Simulation summary

[PET-OMAD-S (machine-learned potential)] LiCuIn2Se4 (space group I-4): volume per atom = 25 Å³ per atom
[PBEsol] cubic perovskite yttrium orthoaluminate: volume per atom = 10 Å³ per atom; vs observed: YAlO3 (P63/mmc): volume = 12.34 Å³/atom (diffraction)
[PBEsol] ordered Ge0.25Si0.75 (space group Fmm2): volume per atom = 22 Å³ per atom
[PBE] WAs (space group I4_1md): volume per atom = 17 Å³ per atom
[PBE] Ba2ZrTiO6 (space group Fm-3m), uniaxial [110] strain of +1%: volume per atom = 14 Å³ per atom
[PBE] titanium orthosilicate (space group Cmmm): volume per atom = 9 Å³ per atom
[PBEsol] HfZr3O8 (space group I-42m), +1% uniaxial strain along [110]: volume per atom = 11 Å³ per atom
[LDA] GaGeSbSe4 (space group I-4m2), at 1.5 GPa: volume per atom = 22 Å³ per atom
[PW91] ordered Rb0.5K0.5Cl (space group P4/mmm), uniaxial [100] strain of +1%: volume per atom = 35 Å³ per atom
[MEAM (force field)] Co5Cu (space group P-3m1): volume per atom = 11 Å³ per atom
[MACE-MPA-0 (machine-learned potential)] tantalum monocarbide (space group P6_3/mmc): volume per atom = 12 Å³ per atom; vs observed: TaC (Fm-3m): volume = 11.04 Å³/atom (diffraction)
[PBEsol+U] RuVO4 (space group Cmmm), -1% (001) biaxial strain: volume per atom = 10 Å³ per atom
[PBE+U] VTaO4 (space group P-4m2): volume per atom = 10 Å³ per atom
[PET-OMat-S (machine-learned potential)] AuCu3-type LuGa3, uniaxial [111] strain of +3%: volume per atom = 19 Å³ per atom; vs observed: unstrained LuGa3 (Pm-3m): volume = 18.11 Å³/atom (diffraction)
[r²SCAN] SrCaGaTaO6 (space group I-4): volume per atom = 12 Å³ per atom
[LDA] InAl2NSb2 (space group I-4m2): volume per atom = 22 Å³ per atom
[PBE+D3(BJ)] CaBi2SnO6 (space group R-3), -1.5% (0001) biaxial strain: volume per atom = 15 Å³ per atom
[WC] Sr2ScNbO6 (space group I4/m), uniaxial [100] strain of +3%: volume per atom = 13 Å³ per atom
[PBE] A15 Mo3Pt (space group Pm-3n): volume per atom = 16 Å³ per atom; vs observed: volume = 15.50 Å³/atom (diffraction)
[MACE-MPA-0 (machine-learned potential)] Sr2SnTiO6 (space group I4/m): volume per atom = 13 Å³ per atom
[MACE-MPA-0 (machine-learned potential)] RhNi2Cu (space group Cmmm): volume per atom = 12 Å³ per atom
[PBEsol] ordered In0.5Ga1.5O3 (space group R3), uniaxial [0001] strain of -2.25%: volume per atom = 10 Å³ per atom
[PBE+D3(BJ)] ordered Cd0.5Hg0.5Br2 (space group C2/m): volume per atom = 30 Å³ per atom
[PBE] ScGaMgO4 (space group R3m), +1.5% (10-10) biaxial strain: volume per atom = 12 Å³ per atom